Simulation summary

wittichenite (Cu3BiS3), on the r2SCAN structure by B3LYP -> calculated min. direct gap 2.27 eV; vs measured: Cu3BiS3 (P212121): smallest direct gap = 1.18 eV (film, 80 K, optical absorption onset)
GaCd2AgS4 (space group Pmn21, no. 31), on the r2SCAN structure by DD-r²SCANH with spin-orbit coupling -> calculated min. direct gap 2.67 eV; vs measured: band gap = 2.28 eV (single crystal, 297 K, optical absorption edge)
chalcostibite CuSbS2 by BLYP -> calculated min. direct gap 0.59 eV; vs measured: smallest direct gap = 1.41 eV (orthorhombic chalcostibite, powder, UV-VIS-NIR diffuse reflectance)
Cu3KS2 (space group C2/m, no. 12), on the r2SCAN structure by B3LYP -> calculated min. direct gap 1.97 eV; vs measured: band gap = 1.46 eV (powder, UV-vis absorption)
antifluorite Na2S by r²SCAN0 -> calculated min. direct gap 4.54 eV
NbCuK2S4 (space group Fddd, no. 70) by HSE06+D3 -> calculated min. direct gap 3.21 eV
Rb2In2Te6O16 (space group P-1, no. 2), on the r2SCAN structure by QSGW -> calculated min. direct gap 6.36 eV
CoF2 (space group P42/mnm) by DFT (PBE) -> calculated min. direct gap 0.65 eV
SrHI3O9 (space group P21/c, no. 14), on the r2SCAN structure by PBE0 -> calculated min. direct gap 5.32 eV
rock-salt PbTe (space group Fm-3m) by HSEsol -> calculated min. direct gap 1.03 eV; vs measured: smallest direct gap = 0.32 eV (rocksalt, 300 K, direct)
half-Heusler SnNiZr (space group F-43m, no. 216), on the r2SCAN structure by PBEsol-1/2 -> calculated min. direct gap 1.41 eV; vs measured: smallest direct gap = 1.0 eV (half-Heusler, single crystal, optical reflectivity with Kramers-Kronig analysis)
TiS3 (space group P21/m) by r²SCAN0 -> calculated min. direct gap 1.92 eV; vs measured: band gap = 1.0 eV